First-principles data

Li₂SiO₃ (No. 36) by r²SCAN → ρ 2.55 g/cm³, decomposition energy ΔE_d (compound minus competing phases) -42 meV per atom, cohesive energy per atom 5.46 eV per atom [lab value: density = 2.48 g/cm³]
La3Sn (I4/mmm), (001) surface by GGA-PBE → specific surface energy 0.70 J m-2
thallium zinc gallium sulfide TlZn₂Ga₃S₈ (No. 81) by r²SCAN+rVV10 → net magnetic moment μ 0.00 Bohr magnetons per atom
BaScPd₂ intermetallic (No. 129) by r²SCAN → ρ 5.49 g/cm³, cohesive energy per atom 4.17 eV per atom, density of states at the Fermi level 0.687 per eV per atom
LaNCl (No. 12) by r²SCAN+rVV10 → E_form -1.98 eV per atom
Sb₂Te₅O₁₆F₈ (No. 14) by HSE06+D3 → E_form -1.31 eV per atom
ZnSe grown at 1000 °C (anion share 1) with Na at a doping level of 10^17.7 cm⁻³ by VASP (PBEsol) → common logarithm of the number of holes per cubic centimeter 18.29, base-10 logarithm of the compensating charge per cubic centimeter 15.91, supersaturation in energy terms -0.496 eV
AlP/Ga₃InAs₄ (cation first, ε = +1% in Ga₃InAs₄) by our DFT code (LDA) (remark: positive if it keeps its carrier in the second material) → VBM offset 0.572 eV, CB offset 0.584 eV
BAs grown at 900 °C (anion share 0.5) with Be at a doping level of 10^19.15 cm⁻³ by HSE06 (33% exact exchange in cubic BN) with charge corrections → E_A − E_V 0.0488 eV
MgO supercell with 1 extra B, 1 extra O, 2 extra H and 2 missing Mg (net charge −1, structure 446801) by r²SCAN → E − E_initial -1.20 eV
strontium palladium arsenide Sr₂PdAs₂ (No. 71), (100) face by r²SCAN → specific surface energy 0.96 J m-2
gallium-doped Si–39% Ge alloy grown at 650 °C with a dopant concentration of 10^19.33 cm⁻³ by HSE (25% exact exchange in Si, 33% in Ge) defect energies with mass action (remark: in holes, at the solubility limit) → doping limit in cm⁻³ (log10) 19.62
NbO₂Br (No. 11) by r²SCAN+D4 → cell volume per atom 17.6 Å³ per atom
orthorhombic Ca₂Si(100) surface by r²SCAN+rVV10 → specific surface energy 0.85 J m-2
Hg (No. 225) by r²SCAN+rVV10 → cell volume per atom 24.7 Å³ per atom [lab value: Hg (P21/c): volume = 45.13 Å³/atom (diffraction)]
CuScS2 (P3m1) by r²SCAN → cell volume per atom 18.1 Å³ per atom [lab value: volume = 18.40 Å³/atom (diffraction)]